Calculations on tetragonal BaTiO3 ((001) biaxial strain, ε = -2%) with GW (G0W0 from PBE) yield a calculated minimum direct band gap of 4.089 eV. Experimentally, unstrained BaTiO3 (P4mm) has a smallest direct gap of 3.05 eV (298 K, optical absorption).
Calculations on quartz-type BPO4 (P3121) with PBE0@PBE yield a calculated minimum direct band gap of 10.19 eV.
Calculations on zinc-blende GaN (F-43m) with DFT (r2SCAN) yield a calculated minimum direct band gap of 2.169 eV. Measurements on GaN (F-43m) find a band gap of 3.3 eV (cubic).
Calculations on γ-Si3N4 (Fd-3m) with DFT (PBE) yield a calculated minimum direct band gap of 3.423 eV. In experiments on Si3N4 (Fd-3m), the band gap is 5.05 eV (γ, spinel).
With mBJ, we obtain for epsilon-FeSi a calculated minimum direct band gap of 0.391 eV. As measured, it has a smallest direct gap of 0.07 eV (cubic FeSi (B20), single crystal, 7 K, spectroscopic ellipsometry).
Calculations on Pb2TiSnO6 (Pmm2) (+3.6% shear strain between [010] and [001]) with LDA+U yield a calculated minimum direct band gap of 1.961 eV.
Calculations on CdPbSTe (R3m) with hybrid DFT (HSE06) yield a calculated minimum direct band gap of 1.481 eV.
Calculations on trigonal CdSiCS (P3m1) with hybrid DFT (HSE06) yield a calculated minimum direct band gap of 1.842 eV.
Calculations on monoclinic ordered In2Hf0.5Zr0.5SiO7 (Cm) (keeping the Y4HfZrSi2O14 lattice) with HSEsol yield a calculated minimum direct band gap of 4.184 eV.
Calculations on trigonal ordered Al0.5In0.5GaO3 (P-3m1) ((0001) biaxial strain, ε∥ = +1%, ε⊥ = 0) with hybrid DFT (HSE06) yield a calculated minimum direct band gap of 3.776 eV.
Calculations on sinoite (Si2N2O) ([100] axis strained by +2.4%, remaining dimensions unchanged) with HSE06@PBE yield a calculated minimum direct band gap of 6.311 eV.
Calculations on stannite Cu2CdSnSe4 (I-42m) (under 2 GPa pressure) with hybrid DFT (HSE06) yield a calculated minimum direct band gap of 0.370 eV. Measurements on Cu2CdSnSe4 (tetragonal, I-42m) at ambient pressure find a band gap of 0.89 eV.
Calculations on orthorhombic ordered TiSi0.5Ge0.5O4 (Immm) ((001) biaxial strain, ε = +1.5%) with hybrid DFT (HSE06) yield a calculated minimum direct band gap of 2.754 eV.
With HSE06@PBE, we obtain for tetragonal Ba2ZrSnO6 (P4/mmm) (-2% [001] uniaxial strain) a calculated minimum direct band gap of 4.530 eV. Measurements on unstrained BaZr0.5Sn0.5O3 (alloy, Pm-3m) find a band gap of 4.2 eV (UV-vis diffuse reflectance at room temperature).
Calculations on cubic ordered Cd0.25Zn0.75Se (P-43m) ((001) biaxial strain, ε∥ = +1.6%, ε⊥ = 0) with HSE06@PBE yield a calculated minimum direct band gap of 1.861 eV. When Cd0.25Zn0.75Se (alloy, F-43m) is measured, the band gap is 2.46 eV (film, 15 K, photoluminescence).
Calculations on tetragonal Sr2AlNbO6 (P4/mmm) with DFT (PBEsol) yield a calculated minimum direct band gap of 1.150 eV.